[MACE-MPA-0 (machine-learned potential)] NbMoAgAl5 (Pmm2): volume = 15 Å³ per atom
[r2SCAN+SOC] trigonal HfN6Nb3V2 (P3m1): volume = 10 Å³ per atom
[HSE06 hybrid DFT] cubic Li2NaSb (Fm-3m): volume = 20 Å³ per atom
[BEEF-vdW] chalcopyrite MgSiP2 (I-42d), at 0.5 GPa: volume = 21 Å³ per atom; vs observed: MgSiP2 (I-42d) at ambient pressure: volume 20.65 Å³/atom (diffraction)
[r2SCAN meta-GGA] orthorhombic Bi2O5Ti (Cmc21): volume = 16 Å³ per atom
[r2SCAN meta-GGA] RbPt2Se3 (R-3m): volume = 27 Å³ per atom
[r2SCAN+D3(BJ)] orthorhombic gallium niobate (GaNbO4) (Cmcm): volume = 12 Å³ per atom; vs observed: GaNbO4 (C2): volume 12.59 Å³/atom (diffraction)
[SevenNet-l3i5+D3(BJ) (machine-learned potential)] rhombohedral ordered In0.6Al0.4As (R3m), at 4 GPa: volume = 25 Å³ per atom
[r2SCAN meta-GGA] anti-CdI2-type tantalum hemicarbide: volume = 14 Å³ per atom; vs observed: volume 13.77 Å³/atom (293 K, diffraction)
[r2SCAN+D3(BJ)] bismuthinite (bismuth(III) sulfide): volume = 25 Å³ per atom; vs observed: volume 25.11 Å³/atom (diffraction)
[PET-OMat-S (machine-learned potential)] orthorhombic ordered Cs0.2K0.8Cl (Immm): volume = 35 Å³ per atom
[r2SCAN meta-GGA] trigonal Cd3SeTe5Zn3 (P3m1), at 0.5 GPa: volume = 31 Å³ per atom
[BEEF-vdW] monoclinic Br2HgI2Ti2 (C2/m) (remark: doubtful: it relaxed to a cell whose proportions differ from the given one's by over 8%): volume = 35 Å³ per atom
[HSE06 hybrid DFT] cubic ordered HfAuIn0.25Ga0.75 (P-43m), at 4 GPa: volume = 20 Å³ per atom
[DFT (PBEsol)] monoclinic Cu2PbSSeTe (P21): volume = 24 Å³ per atom
[DFT (PBEsol)] hexagonal LaRu2Zn3 (P6/mmm): volume = 17 Å³ per atom
[r2SCAN meta-GGA] rhombohedral KNbO3 (R3m): volume = 13 Å³ per atom; vs observed: KNbO3 (P4mm): volume 12.98 Å³/atom (diffraction)
[DFT (PBEsol)] tetragonal O4SnTi (I-4m2): volume = 13 Å³ per atom
[DFT-LDA] cubic C4HfNb3 (Pm-3m): volume = 11 Å³ per atom
[DFT (PBEsol)] tetragonal CdNa2Se4Si (I-42m): volume = 23 Å³ per atom
[r2SCAN meta-GGA] monoclinic ordered MgSe0.4S0.2Te0.4 (Cm): volume = 28 Å³ per atom
[r2SCAN meta-GGA] monoclinic Ba2Li2S5Zr (C2/m): volume = 23 Å³ per atom
[DFT (PBEsol)] tetragonal Ir2PdY3 (P4/mmm): volume = 20 Å³ per atom
[TM] tetragonal GaMgPt2 (P4/mmm): volume = 15 Å³ per atom
[AM05] D022 VAl3 (I4/mmm): volume = 14 Å³ per atom
[HSE06 hybrid DFT] rhombohedral AlHf2N (R-3m): volume = 16 Å³ per atom
[DFT (PBEsol)] rhombohedral Bi2CaO6Zr (R-3): volume = 15 Å³ per atom
[optPBE-vdW] cubic potassium auride (KAu) (Fm-3m): volume = 39 Å³ per atom
[DFT (PBEsol)] trigonal CGeSn2 (P3m1): volume = 22 Å³ per atom
[DFT-LDA] NOF (P212121), at 1.5 GPa (remark: doubtful: it relaxed to a cell whose proportions differ from the given one's by over 8%): volume = 11 Å³ per atom
[HSE06 hybrid DFT] cubic Cu3Ta (Pm-3m): volume = 14 Å³ per atom
[MACE-MPA-0 (machine-learned potential)] orthorhombic Pt2V (Cmcm): volume = 15 Å³ per atom; vs observed: Pt2V (Immm): volume 14.39 Å³/atom (diffraction)